Calculated properties

At the DFT (PBEsol) level, orthorhombic MoWZr (No. 74) shows a distance from Mo to its farthest first-shell neighbor of 2.670 Å.
According to r2SCAN meta-GGA, orthorhombic BaF₆Te (No. 43) has an a-axis length of 15.07 Å, a b-axis length of 15.21 Å, a unit-cell parameter c of 8.908 Å, a density ρ of 4.932 g/cm^3, a mean nearest-neighbour distance of 2.118 Å and a shortest center-to-vertex distance in the Ba coordination polyhedron of 2.586 Å. When it is measured, a = 15.059, b = 15.206, c = 9.005 Å (diffraction, on the paper's own axes).
According to DFT-LDA, cubic AlGe₂O₆Ta (No. 225) has an electron effective mass m* of 0.27 m_e.
According to GLLB-SC, trigonal InO₃Sc (No. 156) (-2.4% biaxial strain in the (11-20) plane) (remark: doubtful) has a reciprocal of the direction-averaged inverse hole effective mass of 1.396 m_e.
According to LDA (VWN), orthorhombic BFeNi (No. 46) (+3.6% biaxial strain in the (001) plane) has a near-Fermi-level density of states (DOS, window half-width ≈ 0.2 eV) of 0.798 states/eV per atom, a spin polarization ratio near the Fermi energy of -36.07 % and a largest atomic spin magnetic moment of 1.768 Bohr magnetons.
At the PW91 level, orthorhombic P₂SnZn (No. 31) (remark: doubtful: it includes the strain energy of another functional's geometry) shows an energy relative to the I4̄2d ordering of 51.19 meV atom⁻¹.
According to DFT (PBE), orthorhombic AlO₄Ta (No. 36) (+3% uniaxial strain along [001], other dimensions held) has a mean nearest-neighbour distance of 1.855 Å, a shortest center-to-vertex distance in the O coordination polyhedron of 1.796 Å and a distance from O to its farthest first-shell neighbor of 2.019 Å.
At the DFT-LDA level, orthorhombic GeO₆Si₂ (No. 21) (-2% biaxial strain in the (001) plane) shows an a-axis length of 5.008 Å, a b-axis length of 8.804 Å, a unit-cell parameter c of 5.786 Å, a density ρ of 2.926 g/cm^3, a mean nearest-neighbour distance of 1.618 Å and a shortest center-to-vertex distance in the Si coordination polyhedron of 1.601 Å.
According to DFT (PBEsol), rhombohedral ordered AlP₀.₂₅As₀.₇₅ (No. 160) has a vt (polycrystal) of 3.475 km/s and a θD^el of 409.2 K.
At the DFT-LDA level, MgZnO2 (R-3m) shows an atomic volume of 9.2 Å³ per atom.
According to DFT-LDA, SnGe3 (P-3m1) (+0.8% biaxial strain in the (0001) plane) has an E_strained − E_unstrained of 1.485 meV atom⁻¹ and an average in-plane stress (σxx + σyy)/2 (tensile > 0) of 1.172 GPa.
At the DFT (PBEsol) level, monoclinic ordered Ge₀.₅Si₀.₅O₂ (No. 4) (+3% biaxial strain in the (001) plane) shows a reciprocal of the direction-averaged inverse hole effective mass of 2.519 m_e.
According to DFT (PBEsol), trigonal As₂Mg₃ (-2% biaxial strain in the (10-10) plane) has an electron effective mass m* of 0.32 m_e.
According to SevenNet-l3i5 (machine-learned potential), monoclinic LaO₆Ti₂Y (No. 6) (remark: doubtful: it relaxed to a cell whose proportions differ from the given one's by over 8%) has an atomic volume of 13.5 Å³ per atom.
According to revTPSS, rhombohedral CHfNbSi (No. 160) has a near-Fermi-level density of states (DOS, window half-width ≈ 0.2 eV) of 0.732 states/eV per atom and a Fermi velocity averaged over the Fermi surface of 3.299 10⁵ m/s.
At the PET-MAD-S 1.6 (machine-learned potential) level, orthorhombic ordered Ta₀.₅Nb₀.₅N (No. 25) shows a bulk modulus B of 265 GPa.
According to r2SCAN meta-GGA, rhombohedral MoRu (No. 166) has a near-Fermi-level density of states (DOS, window half-width ≈ 0.2 eV) of 0.971 states/eV per atom and a Fermi velocity averaged over the Fermi surface of 5.867 10⁵ m/s.
According to r2SCAN meta-GGA, Pt2Ru2GeSi3 (Pm) (-1.5% biaxial strain in the (001) plane) has an a-axis length of 5.584 Å, a b-axis length of 3.152 Å, a unit-cell parameter c of 6.475 Å, a density ρ of 10.92 g/cm^3, a mean nearest-neighbour distance of 2.414 Å and a shortest center-to-vertex distance in the Si coordination polyhedron of 2.390 Å.
According to PET-OMat-S (machine-learned potential), monoclinic AuIrMn₃Mo₃ (No. 6) has a modulus of rigidity (Hill average) of 92.05 GPa, a Young's modulus (Voigt–Reuss–Hill average) of 245.2 GPa, a Voigt-Reuss-Hill Poisson ratio ν_VRH of 0.332, a polycrystalline longitudinal sound velocity of 5.386 km/s, a vt (polycrystal) of 2.701 km/s and a θD^el of 375.6 K.
According to PET-MAD-S 1.6 (machine-learned potential), In3GaNSb3 (Pmm2) has an atomic volume of 27.5 Å³ per atom.
According to SCAN, orthorhombic ordered Hf₀.₅Zr₀.₅O₂ (No. 65) has an atomic volume of 12.6 Å³ per atom.
According to revPBE, rhombohedral BaTiO3 (R3m) (-2% biaxial strain in the (0001) plane) has an E_strained − E_unstrained of 9.587 meV atom⁻¹ and an average in-plane stress (σxx + σyy)/2 (tensile > 0) of -5.620 GPa.
At the MACE-MPA-0 (machine-learned potential) level, rhombohedral AlNi₂O₆V (No. 146) shows a min. optical phonon freq. at Γ (imag. as negative) of 176.4 cm-1.
At the HSE06+D3(BJ) level, SrSi2-type BaSi₂ shows a theoretical bandgap energy of 0.39 eV. Measurements on BaSi2 (orthorhombic) find a band gap of 1.3 eV (polycrystal, resistivity vs temperature).